[r2SCAN] cubic perovskite SrFeO₃: net magnetic moment μ = 0.8 μ_B/atom [expt.: saturation moment per atom 0.7 μB (in a saturating field, 4 K, pulsed-field magnetization along [111])]
[PBEsol] Ga₅AlN₆ (space group Cm, #8), +0.8% (010) biaxial strain: calculated direct gap E_g,dir = 1.920 eV
[GFN1-xTB (tight binding)] Si₅CGe₄ (space group R3m, #160), +1% (0001) biaxial strain: cell volume per atom = 21 Å³/atom
[HSE06@PBE] GeSiO₄ (space group P321, #150), -2.4% biaxial strain in (0001), no Poisson relaxation: calculated E_gap = 6.0 eV
[LDA] PdNiGeSi (space group Pmc2₁, #26), +1% (001) biaxial strain: electronic DOS in a window of about ±0.2 eV centered on the Fermi energy = 0.303 states/eV per atom
[PET-MAD-S 1.6 (machine-learned potential)] YW₆P₄Cl₄ (space group P1̄, #2): lowest zone-centre optic mode frequency (negative when imaginary) = 25.17 cm-1
[GFN1-xTB (tight binding)] SiGe (space group P3m1, #156): calculated direct gap E_g,dir = 0.418 eV
[PBE+rVV10L] MoN (space group I4/mmm, #139): electronic DOS in a window of about ±0.2 eV centered on the Fermi energy = 0.469 states/eV per atom, mean carrier speed at the Fermi energy = 4.676 10⁵ m/s, energy relative to the P63mc phase = 287.8 meV/atom
[SevenNet-l3i5 (machine-learned potential)] In2CO (space group P3m1) (remark: without LO-TO splitting): ω_max(Γ) = 593 cm-1
[PBE+U] Co₇ZnO₈ (space group Cm, #8): cell volume per atom = 12 Å³/atom
[GFN1-xTB (tight binding)] Al₂InGa₃As₆ (space group P31m, #157), -0.8% (0001) biaxial strain: cell volume per atom = 23 Å³/atom
[HSE06@PBE] WTe₂, two-dimensional (2D) nanosheet, uniaxial Δa/a_0 = +3%, with a the shortest lattice vector: calculated E_gap = 1.5 eV
[optB88-vdW] SnSSe, two-dimensional (2D) nanosheet, uniaxial Δa/a_0 = -2.4%, with a the shortest lattice vector: orientationally averaged effective hole mass (harmonic average) = 0.345 m_e, strain energy = 4.891 meV/atom, uniaxial membrane stress (negative in compression) = -1.600 N/m
[PBEsol] AlTaO₄ (space group C2/m, #12), -1.5% uniaxial deformation along [010]: cell volume per atom = 12 Å³/atom [expt.: unstrained AlTaO4 (C2/m): volume 11.73 Å³/atom (diffraction)]
[SevenNet-0 (machine-learned potential)] ZrSnGe₄Si₂O₁₆ (space group Cm, #8), -1.6% uniaxial deformation along [001]: cell volume per atom = 10 Å³/atom
[LDA] CdPbPCl (space group P3m1, #156): formation energy per atom = -0.2 eV/atom